DFT results

| Crystal | Symmetry | Case | Method | Result | expt. |
|---|---|---|---|---|---|
| MgTiO3 | Pm-3m | at a pressure of 8 GPa | CHGNet 0.3.0 (machine-learned potential) | average volume per atom 11 Å3/atom | MgTiO3 (R-3) at ambient pressure: volume 10.25 Å³/atom (diffraction) |
| Zn4S3Se | P3m1 | - | WC | calculated bandgap energy 1.5 eV | - |
| Al3PAs2 | Imm2 | -1.5% uniaxial strain along [010] | PBEsol | longest P–neighbour distance in the first coordination sphere 2.389 Å; mean lateral strain ε_lat 0.387 % | - |
| Ga5N2As3 | Imm2 | at 12 GPa | LDA | average volume per atom 15 Å3/atom | - |
| HfW2N3 | P-3m1 | - | PBE | unit cell dimension a 3.079 Å; c lattice constant 7.844 Å; mass density 15.17 g cm⁻³; mean nearest-neighbour (NN) spacing 2.184 Å; shortest W nearest-neighbour distance 2.160 Å; longest W–neighbour distance in the first coordination sphere 2.261 Å | - |
| ordered WReS0.5Se3.5 | P3m1 | constrained to the W2Sn2SSe7 lattice | revPBE | density of states within about 0.4 eV of the Fermi energy 0.367 states/eV per atom | - |
| Ta2NbP3 | P-6m2 | - | PBE | enthalpy of formation -1.0 eV atom⁻¹ | - |
| fcc Er | - | - | PBEsol | unit cell dimension a 4.949 Å; mass density 9.164 g cm⁻³; mean nearest-neighbour (NN) spacing 3.500 Å | Er (hexagonal, P63/mmc): density 9.04 g/cm³ (293 K) |
| Ba2ZrMoO6 | Fm-3m | -3.6% uniaxial strain along [111], other dimensions held | PBEsol | density of states within about 0.2 eV of the Fermi energy 0.355 states/eV per atom; spin polarization ratio near the Fermi energy 16.30 %; uniaxial stress σ (positive in tension) -11.26 GPa | - |
| PbHgSeTe | R3m | at a pressure of 0.5 GPa | LDA | density of states within about 0.2 eV of the Fermi energy 0.296 states/eV per atom; Fermi velocity averaged over the Fermi surface 6.481 10⁵ m/s | - |
| ordered Ga0.75Al0.25P0.25As0.75 | Amm2 | - | HSE06@PBE | calculated bandgap energy 1.4 eV | - |
| GdOs2As2 | P4/nmm | - | PBE+U | highest spin moment of any atom 6.910 Bohr magnetons | - |
| PdNi3Si2 | P-3m1 | at a pressure of 3 GPa | PBE | unit cell dimension a 3.937 Å; c lattice constant 5.253 Å; mass density 7.976 g cm⁻³; mean nearest-neighbour (NN) spacing 2.381 Å; shortest Si nearest-neighbour distance 2.273 Å; longest Si–neighbour distance in the first coordination sphere 2.837 Å | - |
| ordered Sr0.5Ca0.5RuO3 | I-42m | under uniaxial strain of -2% in the [100] direction | LDA | average volume per atom 11 Å3/atom | - |
| W2HfCN2 | I4/mmm | - | PBE | enthalpy of formation -0.3 eV atom⁻¹ | - |
| AlGaO3 | R3c | +2.4% biaxial strain in the (0001) plane | PBE | calculated bandgap energy 3.1 eV | AlGaO3 (alloy, R-3c): band gap 6.45 eV (film, XPS energy-loss onset) |